DFT results

Q: What does DFT (LDA) give for S on the Br site (S$_{Br}$) (3-fold site) in CaLi$_{2}$Br$_{4}$ (C2/m) (site fraction 1/20)?
A: The theoretical widest gap in the density of states around E$_{F}$ is 3.804 eV and the theoretical gap between the highest occupied and lowest unoccupied levels is 0.461 eV.

Task: estimate the hybrid DFT (HSE06) result for Ca on the Li site (Ca$_{Li}$) in ferroelectric lithium tantalate (R3c) (site fraction 1/8) (remark: doubtful: the k-mesh, or the interpolation on it, may be too coarse).
Answer: theoretical widest gap in the density of states around E$_{F}$ 4.613 eV, net spin magnetic moment per cell 1 μB and maximum local spin moment 0.183 μB
Experimentally, undoped LiTaO3 (R3c) has a band gap of 4.7 eV.

Q: What does DFT (r2SCAN) give for a neutral vacant Te site (Va$_{Te}$) (site 2 of 2) in Hg$_{4}$SeTe$_{3}$ (Pmn2$_{1}$) (cell size N$_{atoms}$ = 32)?
A: The theoretical widest gap in the density of states around E$_{F}$ is 0.218 eV and the theoretical gap between the highest occupied and lowest unoccupied levels is 0.218 eV.

Q: What does hybrid DFT (HSE06) give for Ca on the Cd site (Ca$_{Cd}$) in wurtzite cadmium sulfide (site fraction 1/18)?
A: The theoretical widest gap in the density of states around E$_{F}$ is 2.304 eV and the theoretical gap between the highest occupied and lowest unoccupied levels is 2.304 eV.
In the lab, undoped CdS (hexagonal, P63mc) shows a band gap of 2.42 eV.

Q: What does HSE12 give for triclinic bismuth tantalate?
A: The theoretical widest gap in the density of states around E$_{F}$ is 4.657 eV and the theoretical gap between the highest occupied and lowest unoccupied levels is 4.657 eV.
Measurements on it find a band gap of 2.77 eV (powder, UV-visible diffuse reflectance).

Q: What does HISS give for I on the At site (I$_{At}$) in BiSAt (P2$_{1}$/m) (site fraction 1/8)?
A: The theoretical widest gap in the density of states around E$_{F}$ is 2.125 eV and the theoretical gap between the highest occupied and lowest unoccupied levels is 2.125 eV.

Task: estimate the DD-RSH-CAM result for AgZn3InS5 (P1).
Answer: theoretical widest gap in the density of states around E$_{F}$ 3.054 eV and theoretical gap between the highest occupied and lowest unoccupied levels 3.054 eV

Task: estimate the B1WC result for a neutral vacant F site (Va$_{F}$) (next to 2 Mn) in Mn$_{2}$MgP$_{2}$O$_{8}$F$_{2}$ (P1) (cell size N$_{atoms}$ = 30).
Answer: theoretical widest gap in the density of states around E$_{F}$ 1.823 eV, theoretical gap between the highest occupied and lowest unoccupied levels 1.823 eV, net spin magnetic moment per cell 17 μB and maximum local spin moment 4.546 μB

Task: estimate the hybrid DFT (HSE06) result for Sb substituting for Mo (site 1 of 3) in WMo3SSe7 (Pm) (1 in 12) (remark: doubtful: the moment doesn't fit the electron count, so bands are partly filled on this k-mesh).
Answer: theoretical widest gap in the density of states around E$_{F}$ 0.295 eV, theoretical gap between the highest occupied and lowest unoccupied levels 0.000 eV, net spin magnetic moment per cell 0.502 μB and maximum local spin moment 0.211 μB

Q: What does hybrid DFT (HSE06) give for Be on the Ge site (Be$_{Ge}$) in cristobalite-type germanium dioxide (P4$_{1}$2$_{1}$2) (site fraction 1/8)?
A: The theoretical widest gap in the density of states around E$_{F}$ is 2.458 eV, the theoretical gap between the highest occupied and lowest unoccupied levels is 1.566 eV, the net spin magnetic moment per cell is 2 μB and the maximum local spin moment is 0.443 μB.
In the lab, undoped GeO2 (rutile, P42/mnm) shows a band gap of 4.6 eV.

Task: estimate the hybrid DFT (HSE06) result for N on the O site (N$_{O}$) in SnTiBa$_{2}$O$_{6}$ (Fm$\bar{3}$m) (site fraction 1/24).
Answer: theoretical widest gap in the density of states around E$_{F}$ 1.971 eV, theoretical gap between the highest occupied and lowest unoccupied levels 1.520 eV, net spin magnetic moment per cell 1 μB and maximum local spin moment 0.570 μB

Task: estimate the DFT (r2SCAN) result for Se on the Al site (Se$_{Al}$) in silver aluminate (P6$_{3}$/mmc) (site fraction 1/8).
Answer: theoretical widest gap in the density of states around E$_{F}$ 1.513 eV and theoretical gap between the highest occupied and lowest unoccupied levels 0.000 eV
As measured, undoped AgAlO2 (Pna21) has a band gap of 2.95 eV (powder).